Calculated properties

* Ga4In2PAs5 (space group Cm, monoclinic), aluminum-for-indium substitution (next to 2 As and 2 P), 1 in 6: DFT (r2SCAN) computed widest gap near the Fermi level 0.834 eV, computed gap between filled and empty levels 0.834 eV
* TcKO3 (space group P21/m, monoclinic), neutral vacant oxygen site (4-fold site), 30-atom cell: hybrid DFT (HSE06) computed widest gap near the Fermi level 2.387 eV, computed gap between filled and empty levels 2.387 eV
* Pb2FeTaO6 (space group Amm2), neutral Pb vacancy, 30-atom cell: hybrid DFT (HSE06) (remark: not the ground state) computed widest gap near the Fermi level 0.970 eV, computed gap between filled and empty levels 0.970 eV, net spin moment of the cell 13 μB, largest spin moment on one atom 4.104 μB
* MgCd3S3Se (space group P1), Bi substituting for Cd (next to 3 S and 1 Se), 1 in 12: hybrid DFT (HSE06) computed widest gap near the Fermi level 1.439 eV, computed gap between filled and empty levels 0.720 eV, net spin moment of the cell 1 μB, largest spin moment on one atom 0.308 μB
* AuRb3I2 (space group I4/mmm, tetragonal), neutral vacant rubidium site (next to 4 Au and 2 I), 30-atom cell: hybrid DFT (HSE06) computed widest gap near the Fermi level 2.070 eV, computed gap between filled and empty levels 0.000 eV, net spin moment of the cell 1 μB, largest spin moment on one atom 0.078 μB
* zircon VLuO4, silver-for-vanadium substitution, 16.7% Ag: r²SCANh+SOC computed widest gap near the Fermi level 2.175 eV, computed gap between filled and empty levels 1.420 eV; vs measured: undoped VLuO4 (I41/amd): band gap = 3.76 eV (optical absorption)
* Ag3Rb2CsAs2 (space group R-3m, rhombohedral), neutral rubidium on the cesium site, 32-atom cell: hybrid DFT (HSE06) computed widest gap near the Fermi level 1.897 eV, computed gap between filled and empty levels 1.897 eV
* Tl2LaNaI6 (space group R3, rhombohedral): r²SCAN+rVV10 computed widest gap near the Fermi level 3.338 eV, computed gap between filled and empty levels 3.338 eV